First-principles data

compound; symmetry; case; observed; functional; remark; result
NaRbH₄N₂; Pm, monoclinic; under 3 GPa pressure; -; HSE06@PBE; -; calculated VBM–CBM gap 3.22 eV
phosphorus; Cmce, orthorhombic; under 0.5 GPa pressure; -; r2SCAN+D3(BJ); doubtful: it relaxed to a cell whose proportions differ from the given one's by over 8%; density of electronic states g(E) within roughly 0.2 eV on either side of the Fermi level 0.016 states/eV per atom
Cs3Bi; Fm-3m; at 2 GPa; -; DFT (PBEsol); -; volume per atom 42.3 Å³/atom
Lu3CuS3Te2; P-62m; -; -; PET-OMAD-S (machine-learned potential); -; E_f -0.94 eV atom⁻¹
CdAgMg₂; Fm-3m, cubic; +2% uniaxial deformation along [111], cell otherwise fixed; -; PBE+D4; -; "density of electronic states g(E) within roughly 0.2 eV on either side of the Fermi level 0.279 states/eV per atom; mean carrier speed at the Fermi energy 12.55 10⁵ m/s"
SrSnF2I2; -; sheet, on the lattice of CaSnF2I2; -; DFT-LDA; doubtful; VBM depth below vacuum 6.14 eV
NiMo; P-6m2, hexagonal; -; -; DFT (PBEsol); -; volume per atom 13.0 Å³/atom
FeZnO₂; P4/mmm, tetragonal; -; -; hybrid DFT (HSE06); -; calculated VBM–CBM gap 0.00 eV
GdBa; Pm-3m, cubic; -; -; DFT-LDA; -; magnetic moment per atom 3.74 Bohr magnetons per atom
hexagonal dinickel silicide; -; under 10 GPa pressure; Ni2Si (P63/mmc) at ambient pressure: volume = 10.22 Å³/atom (diffraction); DFT (PBE); -; volume per atom 10.5 Å³/atom
VZrF₆; Fm-3m, cubic; -; -; PET-OMat-S (machine-learned potential); -; "Voigt–Reuss–Hill shear modulus 31.73 GPa; Young's modulus (Voigt–Reuss–Hill average) 82.88 GPa; C11 195.9 GPa; C12 8.96 GPa; C44 12.21 GPa; νH 0.306"
MnAgLa₄O₈; Cmmm, orthorhombic; -; -; DFT (r2SCAN); -; maximum local spin moment 3.690 μB
ZrSi₃O₈; P-4m2, tetragonal; -; -; DFT (PBE); doubtful; harmonic mean of the directional hole effective masses 1.850 m0
MgCdTe₂; P3m1, trigonal; -; -; DFT (PBE); -; volume per atom 35.4 Å³/atom
In₂ClBr; -; 2D sheet, in-plane strain: +1%, biaxial; -; HSE06@PBE; doubtful; VBM depth below vacuum 5.48 eV
ZnNiTa₆; Pm-3, cubic; -; -; PET-OMat-S (machine-learned potential); -; bulk modulus B 179 GPa
BiSbTe₃; -; 2D sheet; -; HSE06@PBE; -; calculated VBM–CBM gap 0.66 eV
TaBaO₃; Pm-3m, cubic; (111)-plane biaxial strain: +2%, cell clamped out of plane; -; DFT-LDA; -; calculated VBM–CBM gap 0.00 eV
Al₂YLaO₆; I-42m, tetragonal; ε_biax = +3% in the (001) plane; -; HSE06@PBE; -; calculated VBM–CBM gap 5.61 eV
Fe7CoMnNi5; P4mm; -; -; DFT (r2SCAN); -; magnetic moment per atom 1.94 Bohr magnetons per atom
HfZrO4; P-4m2; at 3 GPa; -; DFT (PBEsol); -; lowest q = 0 optical phonon frequency ν_opt (minus sign if imaginary) 108.2 cm^-1
Rb4SrSe2F2; P4/mmm; -; -; PBEsol+D3(BJ); doubtful: it includes the strain energy of another functional's geometry; E_f -1.60 eV atom⁻¹
Al₂Sc₃N₅; R-3m, rhombohedral; (0001)-plane biaxial strain: -4.5%, cell clamped out of plane; -; DFT (PBEsol); -; "strain energy Es 82.91 meV atom⁻¹; mean biaxial stress (tension positive) -32.17 GPa"
thortveitite (scandium disilicate); -; ε_biax = -3% in the (001) plane; -; SevenNet-l3i5 (machine-learned potential); -; "strain energy Es 15.76 meV atom⁻¹; mean biaxial stress (tension positive) -7.254 GPa"
Nb₄C₃Si; P6₃/mmc, hexagonal; under uniaxial strain of -1% in the [0001] direction; -; DFT (PBEsol); -; stress along the uniaxial loading direction (positive for tension) -1.975 GPa
t-selenium; -; ε_biax = +0.5% in the (0001) plane; unstrained Se (trigonal, P3121): electronic permittivity = 7.7 (in the basal plane), refractive index = 2.79 (single crystal, at 1060 nm, least principal value); PBE+D3(BJ); doubtful; "mean clamped-ion dielectric constant 21.35; long-wavelength index of refraction (isotropic average) 4.621"
Bi₃SbSe₃Te₃; Cm, monoclinic; ε_biax = +3% in the (001) plane; -; MACE-MPA-0 (machine-learned potential); -; "strain energy Es 3.021 meV atom⁻¹; mean biaxial stress (tension positive) 0.432 GPa"
Al₂CuRu; Cmmm, orthorhombic; -; -; optB88-vdW; -; density of electronic states g(E) within roughly 0.4 eV on either side of the Fermi level 0.303 states/eV per atom
Co₇Hf₄Ge₆; Im-3m, cubic; ε_biax = +1.5% in the (110) plane; -; DFT (PBE); -; "density of electronic states g(E) within roughly 0.4 eV on either side of the Fermi level 0.498 states/eV per atom; strain energy Es 6.302 meV atom⁻¹"
Ni₅Pt₂IrSi₈; Pm, monoclinic; -; -; DFT (PBEsol); -; volume per atom 12.9 Å³/atom
RhNbS₄; -; 2D sheet; -; hybrid DFT (HSE06); -; calculated minimum vertical band gap 0.901 eV
Cr₂W₂ZrHf; Imm2, orthorhombic; under uniaxial strain of +1.6% in the [010] direction; -; DFT (PBEsol); -; "lattice parameter a 5.087 Å; lattice constant b 5.353 Å; length of lattice vector c 7.199 Å; D_calc 12.56 g/cm3; nearest-neighbor distance averaged over all atoms 2.695 Å; shortest bond length from W to its first coordination sphere 2.577 Å"